Computed values

Task: estimate the r2SCAN result for Ba2MgCd3Ge4 in C222.
Answer: bulk modulus B 51 GPa

Q: What does SevenNet-l3i5 (machine-learned potential) give for Mo2NbSi2 in P4/mbm?
A: The bulk modulus B is 213 GPa.

Q: What does MACE-MPA-0 (machine-learned potential) give for YLu3O8 in Cm?
A: The bulk modulus B is 165 GPa.

Q: What does PET-MAD-S 1.6 (machine-learned potential) give for Zr3GeO8 in C2/m?
A: The bulk modulus B is 213 GPa.

Task: estimate the BLYP result for RhIr7 in Fm-3m.
Answer: bulk modulus B 283 GPa

Task: estimate the MACE-MPA-0 (machine-learned potential) result for ScZrCuZn in P4mm.
Answer: bulk modulus B 84 GPa

Task: estimate the SevenNet-l3i5 (machine-learned potential) result for MgAg2SiS4 in I-42m.
Answer: bulk modulus B 57 GPa

Q: What does PBEsol give for TiZnAl in Immm?
A: The bulk modulus B is 119 GPa.

Task: estimate the PET-OMAD-S (machine-learned potential) result for Ti2Pt2PbSi in P-4m2.
Answer: bulk modulus B 149 GPa

Q: What does rev-vdW-DF2 give for LiSnSb in P3m1?
A: The bulk modulus B is 24 GPa.

Q: What does MACE-MPA-0 (machine-learned potential) give for AuGaS2 in P42/m?
A: The bulk modulus B is 8 GPa.

Task: estimate the PBEsol result for Ca2Pt2Ga in Immm.
Answer: bulk modulus B 89 GPa

Task: estimate the rVV10 result for Pt2Se2ClF3 in P1.
Answer: bulk modulus B 27 GPa

Task: estimate the PBEsol result for TiVC in P4/nmm.
Answer: bulk modulus B 220 GPa

Task: estimate the PBEsol result for LuCu4Au in F-43m.
Answer: bulk modulus B 144 GPa

Task: estimate the PBEsol result for NbVMo in P3m1.
Answer: bulk modulus B 214 GPa
Experimentally, NbVMo (alloy, Im-3m) has a bulk modulus of 223.1 GPa (from elastic constants measured by in-situ neutron diffraction).